Computed values

Crystal; Symmetry; Functional; Computed band gap [eV]; measured
ZnCoS2; P-4m2, #115; HSE06; 2.98; -
scandium aluminate (ScAlO3); R3m, #160; HSE06; 5.89; -
Zn2TeS; Cm; HSE06; 2.11; ZnS0.5Te0.5 (alloy): band gap = 2.36 eV
delafossite copper scandium oxide; R-3m, #166; r2SCANh; 3.28; optical gap = 3.88 eV (3-layer polytype, powder, UV-vis absorption spectra)
rock-salt AgF; Fm-3m; HSE06; 1.30; band gap = 2.8 eV (4.8 K)
Hf3CO4; Cmcm, #63; r2SCAN; 2.70; -
CaCdF4; I4_1/amd, #141; r2SCAN; 5.15; -
LaSn6Ru3IrTe6; R-3, #148; PBEsol; 0.42; -